Simulation summary

Pd9AlSn2 (P-3m1) / PET-OMAD-S (machine-learned potential) / S-wave velocity of the polycrystalline material: 2.338 km s⁻¹ / Debye temperature from elastic constants: 315.3 K
Cs2AuCl (Cmcm) / DD-r2SCANH / calculated E_g (direct): 1.730 eV
Mg4ZnS3Se2 (R3m), biaxially strained by +0.5% in the (0001) plane / r²SCAN / atomic volume: 24 Å³ per atom
Be2ZnCdSe4 (I-4) / evGW0@r2SCAN / calculated bandgap energy: 3.7 eV
La4Mg3Ga (R-3m), under an applied pressure of 1 GPa / r²SCAN / length of lattice vector a: 5.488 Å / lattice parameter c: 26.97 Å / density: 4.945 g/cm^3 / mean nearest-neighbour distance: 3.286 Å / minimum first-shell coordination distance d_min of Ga: 3.228 Å / longest Ga–X distance (X = first-shell neighbor): 3.321 Å
HgZn3S4 (P3m1) / PET-OMAD-S (machine-learned potential) / directionally averaged lattice thermal conductivity κ_L at 300 K: 3.461 W/mK / in-plane (⊥ c) lattice thermal conductivity at 300 K: 4.345 W/mK / κ_L along the c axis at 300 K: 1.691 W/mK / isotropic average of the lattice thermal conductivity tensor at 300 K in the absence of isotopic disorder: 3.612 W/mK
SrCaN4 (C2), +2% axial strain along [010] at fixed cross-section / r²SCAN / N(E) within ~0.2 eV of E_F: 0.446 states/eV per atom / strain energy: 1.900 meV per atom / longitudinal stress in uniaxial tension (+) or compression (−): 2.010 GPa
Sr2Ga2Al (Immm) / HSE12s (remark: without LO-TO splitting) / ω_max(Γ): 343 cm⁻¹
AuCu (I4_1/amd) / HSE (remark: doubtful: it includes the strain energy of another functional's geometry) / E_f: -0.1 eV/atom; vs observed: AuCu (P4/mmm): formation enthalpy = -18 kJ/mol
AgCuAl2Te4 (I-4) / r²SCAN / lowest q = 0 optical phonon frequency ν_opt (minus sign if imaginary): 44.63 cm⁻¹ / directionally averaged lattice thermal conductivity κ_L at 300 K: 3.882 W/mK / in-plane (⊥ c) lattice thermal conductivity at 300 K: 4.001 W/mK / κ_L along the c axis at 300 K: 3.645 W/mK / isotropic average of the lattice thermal conductivity tensor at 300 K in the absence of isotopic disorder: 3.915 W/mK
YBi3S4Se2 (Pm) / GLLB-SC / calculated bandgap energy: 2.1 eV
Zr2VW (R-3m) / HISS / calculated bandgap energy: 0.0 eV
MnFeCo2Ni8 (Fmm2) / HSE (remark: doubtful: the cell isn't fully relaxed) / atomic volume: 12 Å³ per atom
V2Ag3 (I4/mmm) / MACE-MPA-0 (machine-learned potential) / atomic volume: 16 Å³ per atom
CuAgIn (Cc) / HSE / bulk modulus K: 82 GPa
LaYS2 (P4/mmm) / r²SCAN / ab-plane electron-phonon resistivity at 300 K: 26.39 μΩ-cm / phonon-limited resistivity along the c axis at 300 K: 24.84 μΩ-cm / e-ph coupling constant: 0.670 / electron mean free path (EMFP) at 300 K: 4.408 nm
CuAu-ordered CuAlS2, under an applied pressure of 6 GPa / HSE / calculated E_g (direct): 3.102 eV; vs observed: CuAlS2 (chalcopyrite, I-42d) at ambient pressure: band gap = 3.5 eV (298 K)
TiMoGeC3 (P3m1), biaxially strained by +0.8% in the (0001) plane / HSE / atomic volume: 13 Å³ per atom
MgHgSi2P4 (I-4) / r²SCAN / atomic volume: 21 Å³ per atom
Y2ScCu3O6 (C2/m) / GGA-PBEsol (remark: doubtful: it relaxed to a cell whose proportions differ from the given one's by over 8%) / relative permittivity ε_r (electronic contribution, averaged over directions): 5.395 / zero-frequency electronic refractive index (directional average): 2.323
GeSi9 (Imm2) / GFN1-xTB (tight binding) / electron band mass: 0.40 mₑ
BaGe2P2 (C2/m) / SCAN+rVV10 / atomic volume: 23 Å³ per atom; vs observed: BaGe2P2 (P42mc): volume = 24.66 Å³/atom (diffraction)
Sr2AlNbO6 (P4/mmm) / GGA-PBEsol / lowest q = 0 optical phonon frequency ν_opt (minus sign if imaginary): -48.50 cm⁻¹
IrRhPt10 (C2/m), +1.5% biaxial strain in the (001) plane / r²SCAN / longest Ir–X distance (X = first-shell neighbor): 2.808 Å / perpendicular strain ε_⊥ along the (001) normal: -1.989 %